Simulation summary

[r2SCAN+U] orthorhombic yttrium orthochromite: bulk modulus = 207 GPa; vs experiment: bulk modulus = 208 GPa (GdFeO3-type perovskite, isothermal, from high-pressure compression)
[DFT (r2SCAN)] Cs6BiTeF (F-43m): bulk modulus = 11 GPa
[DFT (r2SCAN)] Ni2Ti3MgB4 (Pmmm): bulk modulus = 168 GPa
[DFT (r2SCAN)] PtTcTi2 (Fm-3m): bulk modulus = 217 GPa
[r2SCAN+rVV10] RbP2N3Se (P21): bulk modulus = 43 GPa
[DFT (r2SCAN)] Li4BN2I (I4_1/amd): bulk modulus = 30 GPa
[DFT-PBE] VOs3 (Pm-3m): bulk modulus = 339 GPa
[DFT (r2SCAN)] Ti2GaC MAX phase (P63/mmc): bulk modulus = 151 GPa
[DFT-PBE] Be2MoC2 (P6_3/mmc): bulk modulus = 268 GPa
[DFT (r2SCAN)] NiAu2Zn (P4/mmm): bulk modulus = 161 GPa
[DFT-PBE] Al2GdSi2 (P-3m1): bulk modulus = 75 GPa
[DFT (r2SCAN)] hexagonal Cu5Yb (P6/mmm): bulk modulus = 113 GPa
[DFT (r2SCAN)] Tc2OsC (P3m1): bulk modulus = 382 GPa
[DFT (r2SCAN)] GaTlRh2 (P6_3/mmc): bulk modulus = 143 GPa
[DFT (r2SCAN)] RhRuRe (Cmcm): bulk modulus = 348 GPa
[r2SCAN+rVV10] UCaNaCl6 (P3): bulk modulus = 45 GPa
[DFT-PBE] LaPd2Ga (Cmcm): bulk modulus = 90 GPa
[DFT (r2SCAN)] ordered LiTa0.5Nb0.5O2 (P-6m2): bulk modulus = 164 GPa
[DFT (r2SCAN)] orthorhombic chromium monoboride, nonmagnetic calculation: bulk modulus = 320 GPa; vs experiment: CrB (Cmcm): bulk modulus = 269 GPa (powder, X-ray diffraction under hydrostatic compression)
[DFT (r2SCAN)] Bi3Sn3Au2Mg (R3m): bulk modulus = 40 GPa
[DFT (r2SCAN)] W3Ti5B4N4 (Pmm2): bulk modulus = 305 GPa
[DFT (r2SCAN)] ZnPdEu (Pnma): bulk modulus = 69 GPa
[r2SCAN+rVV10] Ti3CrRbO8 (P1): bulk modulus = 66 GPa
[DFT (r2SCAN)] boron monophosphide (P-3m1): bulk modulus = 167 GPa; vs experiment: BP (F-43m): bulk modulus = 169 GPa
[DFT (r2SCAN)] Pd4Rh5V2Mg (Pmm2): bulk modulus = 207 GPa
[DFT (r2SCAN)] Hf5Sc2O13 (P1): bulk modulus = 219 GPa
[DFT (r2SCAN)] BaHfB2O6 (R-3c): bulk modulus = 100 GPa
[DFT (r2SCAN)] PbCuZr6 (Fm-3m): bulk modulus = 102 GPa
[r2SCAN+rVV10] ordered Cs0.5Li0.5HgBr3 (P1): bulk modulus = 15 GPa
[DFT (r2SCAN)] ZnNi5Ge2 (Pmm2): bulk modulus = 193 GPa
[DFT (r2SCAN)] orthorhombic-II zirconium(IV) oxide: bulk modulus = 240 GPa; vs experiment: bulk modulus = 332 GPa (cotunnite, high-pressure phase)
[r2SCAN+rVV10] CsAgCd2F6 (Pmc21): bulk modulus = 70 GPa